Calculated properties

We ran r2SCAN+rVV10 on CsKPt$_3$Se$_4$ (space group #43) and found that its heat of formation is -0.77 eV/atom.
When Ti$_6$PtAlN$_2$ (space group #225) is calculated with r2SCAN, the magnetization M is 0.15 μ_B/atom.
When calcium ferrite (space group #11) is calculated with r2SCAN+U+rVV10, the mean atomic volume is 12.1 Å³ per atom.
We ran r2SCAN on Re$_5$Si$_3$ (space group #140) and found that its mean atomic volume is 13.5 Å³ per atom.
We ran r2SCANh on Pb2YF7 (space group P1) and found that its magnetization M is 0.00 μ_B/atom.
When Eu3PbO (space group Pm-3m) is calculated with r2SCAN, the magnetization M is 4.20 μ_B/atom.
When KNiFeF$_6$ (space group #47) is calculated with r2SCAN+U fit to orders, Monte Carlo, the Néel temperature from energy mapping is 283 K.
When Cs$_4$Fe$_5$O$_{10}$ (space group #82) is calculated with r2SCAN+U, the mean atomic volume is 18.7 Å³ per atom.
We ran r2SCAN+rVV10 on CsTlPb$_2$F$_6$ (space group #26) and found that its magnetization M is 0.00 μ_B/atom.
When ordered GaSe$_{0.5}$S$_{0.5}$ (space group #186) is calculated with r2SCAN, the optical dielectric constant calculated with r2SCAN is 6.33. In the lab, GaSe0.5S0.5 (alloy, P63/mmc) shows an electronic permittivity of 6.21 (single-oscillator fit of optical refractive index).
When TaNb$_4$Si$_3$ (space group #140) is calculated with r2SCAN, the mass density is 8.24 g cm⁻³, the energy relative to competing phases is -12 meV atom⁻¹, the cohesive energy (E$_{coh}$) is 6.70 eV/atom and the density of states at the Fermi level is 0.37 per eV per atom.
We ran r2SCAN on Li$_4$VO$_4$F (space group #2) and found that its mean atomic volume is 10.6 Å³ per atom.
We ran r2SCAN+rVV10 on TlCuMn2Te4 (space group Ima2) and found that its magnetization M is 1.01 μ_B/atom.
When BeCN2 (space group R3m) is calculated with r2SCAN, the mean atomic volume is 9.0 Å³ per atom.
We ran r2SCAN+D4 on SiI$_2$Br (space group #12) and found that its magnetization M is 0.00 μ_B/atom.
We ran r2SCAN on Li$_5$Co$_3$N$_3$ (space group #189) and found that its mass density is 3.37 g cm⁻³, its energy relative to competing phases is -17 meV atom⁻¹, its cohesive energy (E$_{coh}$) is 3.68 eV/atom and its density of states at the Fermi level is 0.15 per eV per atom.
We ran r2SCAN on LiPdH$_3$ (space group #221) and found that its mass density is 4.59 g cm⁻³, its cohesive energy (E$_{coh}$) is 2.84 eV/atom and its density of states at the Fermi level is 0.11 per eV per atom.
We ran PBE on CsAl(OH)$_4$ (space group #85) and found that its mass density is 2.77 g cm⁻³, its energy relative to competing phases is -7 meV atom⁻¹ and its cohesive energy (E$_{coh}$) is 4.22 eV/atom.
When Ba$_2$SnOS$_3$ (space group #40) is calculated with r2SCAN+rVV10, the heat of formation is -1.84 eV/atom.
We ran r2SCAN on LuHfNi4 (space group F-43m) and found that its mass density is 11.74 g cm⁻³, its energy relative to competing phases is 44 meV atom⁻¹, its cohesive energy (E$_{coh}$) is 5.32 eV/atom and its density of states at the Fermi level is 0.63 per eV per atom.
We ran r2SCAN on Ti$_4$FeSi$_3$ (space group #140) and found that its maximum atomic magnetic moment μ$_{max}$ is 2.49 Bohr magnetons, its saturation magnetic polarisation J$_s$ is 0.00 T, its abs(P(E$_F$)) is 0.0 % and its energy of the lowest non-ferromagnetic order relative to the ferromagnetic state is -27.6 meV per magnetic atom.
When Rb2Ga2SeS3 (space group Cm) is calculated with r2SCAN, the optical dielectric constant calculated with r2SCAN is 3.79.
When Cs$_2$NaVS$_4$ (space group #70) is calculated with HSE06, the computed energy gap is 2.72 eV.
When V2Cr2Si3B2 (space group Cmmm) is calculated with PBE, the mean atomic volume is 10.8 Å³ per atom.
When NiAsSe (space group P213) is calculated with r2SCAN, the mean atomic volume is 16.6 Å³ per atom. In experiments on it, the volume is 16.66 Å³/atom (diffraction).
When KLuHf$_2$O$_6$ (space group #164) is calculated with PBE, the heat of formation is -3.09 eV/atom.
When LiGaI4 (space group P21/c) is calculated with r2SCAN+rVV10, the mean atomic volume is 35.9 Å³ per atom.
When KNa$_2$Zn$_3$Sb$_3$ (space group #155) is calculated with HSEsol, the heat of formation is -0.36 eV/atom.
We ran PBE on lanarkite-type dilead molybdate (spin polarisation off) and found that its heat of formation is -1.67 eV/atom. Experiment gives Pb2MoO5 (C2/m) a formation enthalpy of -1274 kJ/mol (298.15 K, solution calorimetry).
When CoFe$_5$O$_8$ (space group #12) is calculated with r2SCAN+U, the heat of formation is -1.63 eV/atom.
We ran r2SCAN+rVV10 on K$_2$PdTe$_2$ (space group #71) and found that its mean atomic volume is 31.9 Å³ per atom.
When Dy2O2Te (space group I4/mmm) is calculated with r2SCAN+rVV10, the B$_0$ is 92 GPa.